First-principles data

HSE predicts that Ca2MgSi2O7 in P-421m has a computed band gap of 6.28 eV. Experimentally, it has an optical gap of 7.0 eV (roughly, between 10 K and room temperature, from the excitation spectra of Eu²⁺).
HSE06+D3 gives CS2 in Cmce ((010) in-plane biaxial strain of +1.5%) a computed band gap of 4.32 eV.